Compound, Space group, System, experimental value, Functional, Result
monoclinic Bi₂AlS₄I, "C2/m, no. 12", "biaxial ε∥ = +1%, (001) plane", -, r2SCAN, median of the optical transition energies 4.261 eV; energy relative to the unstrained structure 1.255 meV/atom; average in-plane stress (tensile positive) 0.797 GPa
cubic antiperovskite Sr₃SnO, -, -, -, HSE06, theoretical minimum vertical band gap 0.224 eV
VB2, R-3m, -, VB2 (P6/mmm): volume = 7.82 Å³/atom (diffraction), PBEsol, atomic volume 8.2 Å^3/atom
orthorhombic BaSr₃O₈, "Pmm2, no. 25", -, -, DD-r²SCANH, theoretical minimum vertical band gap 6.481 eV; median of the optical transition energies 13.62 eV